DFT results

- LiInTe2 (Pnnm): HISS+SOC calculated band gap 0.68 eV; vs measured: LiInTe2 (tetragonal, I-42d): band gap 1.5 eV (direct)
- CuInTe2 (Pmn21): DFT-HSE06 (remark: doubtful) calculated band gap 0.34 eV; vs measured: CuInTe2 (I-42d): band gap 0.95 eV
- ScZr2Co, (100) film, about 9 Å thick (on the ordered crystal's own axes), with Ni for the outermost Co: DFT-HSE06 calculated band gap 0.00 eV
- NbWRh2Ni4 (Cmmm): DFT-HSE06 calculated band gap 0.00 eV